DFT results

Formula & Space group & Case & Method & Remark & Highest zone-center phonon [cm⁻¹] & expt. \\
\hline
PtNiGe$_{2}$Si$_{2}$ & R-3m, #166 & -1.2% [0001] uniaxial strain & MACE-MPA-0 (machine-learned potential) & without LO-TO splitting & 267 & - \\
Mg3Cd2HgTe6 & P3m1 & - & r2SCAN & without LO-TO splitting & 273 & - \\
Ru3Cu2Ag & P3m1 & - & MACE-MPA-0 (machine-learned potential) & without LO-TO splitting & 222 & - \\
Hf$_{2}$Nb$_{2}$Ga & I4/mmm, #139 & - & PBEsol & without LO-TO splitting & 225 & - \\
FeSi & Pm-3m & at 12 GPa & PET-OMAD-S (machine-learned potential) & without LO-TO splitting & 363 & FeSi (cubic B20, P213) at ambient pressure: highest zone-centre phonon = 454 cm⁻¹ (single crystal, 4 K, far-infrared reflectivity) \\
HfZr$_{2}$Pt$_{3}$In$_{3}$ & Amm2, #38 & - & PBEsol & without LO-TO splitting & 208 & - \\
AgMg$_{2}$GaTe$_{4}$ & I-42m, #121 & - & r2SCAN & without LO-TO splitting & 259 & - \\
Cd$_{2}$HgBeS$_{4}$ & Pmm2, #25 & - & PBEsol & without LO-TO splitting & 522 & - \\
AlNO$_{4}$ & P2$_{1}$, #4 & - & HSE06 & without LO-TO splitting & 1183 & - \\
In$_{3}$AlAsSb$_{3}$ & R3m, #160 & - & MACE-MPA-0 (machine-learned potential) & without LO-TO splitting & 291 & - \\
Mg$_{2}$BeO$_{3}$ & Cc, #9 & - & PBEsol & without LO-TO splitting & 693 & - \\
SrAgLiGe$_{2}$ & I-4m2, #119 & using the SrAgCuGe$_{2}$ cell parameters & r2SCAN & without LO-TO splitting & 377 & - \\
D019 MoRh$_{3}$ & P6$_{3}$/mmc, #194 & - & r2SCAN & without LO-TO splitting & 239 & - \\
Ti$_{6}$Nb$_{3}$NiPd$_{2}$ & Cmmm, #65 & sheared by +3.38% between the [100] and [001] axes & PBEsol & without LO-TO splitting & 272 & - \\
In$_{3}$AlAs$_{4}$ & I-42m, #121 & - & PET-OMAD-S (machine-learned potential) & without LO-TO splitting & 330 & - \\
ZnHg$_{3}$S$_{2}$Te$_{2}$ & R3m, #160 & using the CdHg$_{3}$S$_{2}$Te$_{2}$ cell parameters & PET-MAD-S 1.6 (machine-learned potential) & without LO-TO splitting & 252 & - \\